First-principles data

Task: estimate the MACE-MPA-0 (machine-learned potential) result for MgPbS₂ (space group Pmmn) ([100] axis strained uniaxially by -1%).
Answer: strain-induced change in total energy 0.575 meV atom⁻¹ and longitudinal stress in uniaxial tension (+) or compression (−) -0.824 GPa

Q: What does CHGNet 0.3.0 (machine-learned potential) give for HfCrO₂ (space group P321)?
A: The lowest Γ-point phonon frequency excluding acoustic modes (imaginary reported as negative) is -152.2 1/cm.

Task: estimate the PBEsol result for Mg5ZnO6 (space group C2/m) (-1.2% biaxial strain in the (001) plane).
Answer: average electron effective mass 0.34 mₑ

Task: estimate the MACE-MPA-0 (machine-learned potential) result for BaPO₃ (space group P2₁/c).
Answer: formation energy per atom -2.79 eV/atom

Task: estimate the r2SCAN result for PbTiO3 (space group Pm-3m) (on the lattice of PbZrO3) (remark: doubtful).
Answer: average electron effective mass 0.83 mₑ

Task: estimate the HSEsol result for CdSnO₂ (space group P4/nmm) (P = 1.5 GPa).
Answer: calculated minimum direct band gap 1.892 eV

Q: What does PBEsol give for V₂O₂Te (space group I4₁md)?
A: The formation energy per atom is -1.42 eV/atom.

Task: estimate the PBEsol result for CSi₂ (space group P-3m1).
Answer: mean density of states in a window of roughly ±0.2 eV centred on EF 0.221 states/eV per atom

Task: estimate the MACE-MPA-0+D3(BJ) (machine-learned potential) result for beta-indium(II) selenide (space group P6₃/mmc) ((0001) in-plane biaxial strain of -0.8%).
Answer: V/N 30.0 Å³ per atom

Q: What does PW91 give for TiMoN₂ (space group P-3m1)?
A: The mean density of states in a window of roughly ±0.2 eV centred on EF is 0.303 states/eV per atom and the mean carrier speed at the Fermi energy is 3.540 10⁵ m/s.

Task: estimate the PBEsol result for SrMgFeH6 (space group F-43m).
Answer: lowest Γ-point phonon frequency excluding acoustic modes (imaginary reported as negative) 134.8 1/cm, one-third of the trace of the high-frequency dielectric tensor 5.448, orientationally averaged refractive index in the long-wavelength limit 2.334 and birefringence n∥ − n⊥ relative to the optic axis 0.000

In experiments on Al2O3 (phase not stated) at ambient pressure, the density is 3.98 g/cm³ (single crystal, whisker).
Q: What does PBE give for aluminum(III) oxide (Al₂O₃) (space group Pnnm) (P = 4 GPa)?
A: The lattice parameter a is 4.387 Å, the length of lattice vector b is 9.430 Å, the c-axis length is 3.002 Å, the volumetric mass density is 2.726 g/cm^3, the mean NN distance is 1.725 Å and the smallest first-neighbour distance of oxygen is 1.679 Å.

Task: estimate the PET-MAD-S 1.6+D3(BJ) (machine-learned potential) result for Cd₅ZnTe₆ (space group R3).
Answer: V/N 33.3 Å³ per atom

Task: estimate the PBE result for hexagonal molybdenum monophosphide.
Answer: bulk resistivity × MFP, basal plane 12.76 10⁻¹⁶ Ω m² and ρ0 × λ (∥ c) 9.062 10⁻¹⁶ Ω m²

Q: What does PBE give for Zn₃SSeTe (space group P3m1)?
A: The average electron effective mass is 0.09 mₑ.

Q: What does PBE+D3(BJ) give for SbVP₂I₂ (space group P-6m2)?
A: The formation energy per atom is -0.16 eV/atom.

When AlP (F-43m) is measured, the band gap is 2.45 eV (300 K, indirect).
Q: What does PBEsol+D3 give for zinc-blende aluminum monophosphide (space group F-43m)?
A: The calculated bandgap energy is 1.41 eV.

Task: estimate the LDA result for a freestanding sheet of MoSeTe (under an in-plane biaxial strain of +1.2%) (remark: doubtful).
Answer: conduction band minimum below the vacuum level 4.48 eV

When unstrained Fe3Ga (Pm-3m) is measured, the volume is 12.45 Å³/atom (diffraction).
Q: What does PBEsol give for L12 Fe₃Ga ([001] axis strained uniaxially by +3%)?
A: The V/N is 11.8 Å³ per atom.

Task: estimate the revTPSS result for ZrBeSi (space group P6₃/mmc) ((10-10) in-plane biaxial strain of -1.5%).
Answer: strain-induced change in total energy 6.250 meV atom⁻¹ and mean in-plane normal stress in the tension-positive convention -4.970 GPa

Task: estimate the PBE result for Mn6RuPtN2 (space group P4/mmm) (+1% biaxial strain in the (110) plane) (remark: doubtful).
Answer: lattice strain perpendicular to the (110) planes -0.872 %

Experimentally, unstrained HfN (rock salt, Fm-3m) has a bulk modulus of 306 GPa.
Q: What does PW91 give for HfN (space group Fm-3m) (on the lattice of TiN)?
A: The bulk elastic modulus is 578 GPa.

Q: What does CHGNet 0.3.0 (machine-learned potential) give for Pb2ScBiO6 (space group P4/mmm) (at 1.5 GPa)?
A: The V/N is 14.7 Å³ per atom.

Task: estimate the revPBE result for Cs2N2O3S3 (space group Pm).
Answer: V/N 27.0 Å³ per atom